DFT results

r2SCAN meta-GGA run on MoFeRh14 [P4/mmm] finished: Mo-4d N(EF) per eV per Mo atom = 0.66, Fe-3d N(EF) per eV per Fe atom = 0.57, Rh-4d N(EF) per eV per Rh atom = 1.08
r2SCAN meta-GGA run on Ba3Pd2Zn3 [Cmcm] finished: ε1 at 633 nm = -6.3, imaginary dielectric function ε2(633 nm) = 12
r²SCAN+rVV10 run on Y3As2Te [P-3m1, no. 164] finished: imaginary dielectric function ε2 (interband only) at 3 eV = 8.8, imaginary dielectric function ε2 (interband only) at 5 eV = 9.3
r2SCAN meta-GGA run on YZrIn2 [Cmmm] finished: Vzz(Y) = -3.57 ×10²¹ V/m², Y quadrupolar asymmetry parameter ηQ = 0.63, Vzz(Zr) = -4.71 ×10²¹ V/m², Zr quadrupolar asymmetry parameter ηQ = 0.55, Zr quadrupolar coupling magnitude = 20.0 MHz, highest pure quadrupole resonance frequency of zirconium = 5.71 MHz
r2SCAN meta-GGA run on BaPd2As2 [P4/nmm, no. 129] finished: calculated bandgap energy = 0.0 eV [observed: BaPd2As2 (P4/mmm): band gap = 0 eV (a metal, no gap)]
r2SCAN meta-GGA run on Al8Ge [I4/mmm] finished: per-atom electron population of the occupied Al(3p) states = 2.0, occupied Al 3p band centre relative to EF = -4.64 eV, per-atom electron population of the occupied Ge(4s) states = 1.5, occupied Ge 4s band centre relative to EF = -7.65 eV, per-atom electron population of the occupied Ge(4p) states = 2.6, occupied Ge 4p band centre relative to EF = -4.32 eV
r2SCAN meta-GGA run on SrYIn2 [P4/mmm, no. 123] finished: Sr-4d N(EF) per eV per Sr atom = 0.39, Y-4d N(EF) per eV per Y atom = 0.92, In-5s N(EF) per eV per In atom = 0.047, In-5p N(EF) per eV per In atom = 0.40
r2SCAN meta-GGA run on Sr2RhPt3Sb4 [P-4m2] finished: N(EF) including spin-orbit coupling = 0.56 per eV per atom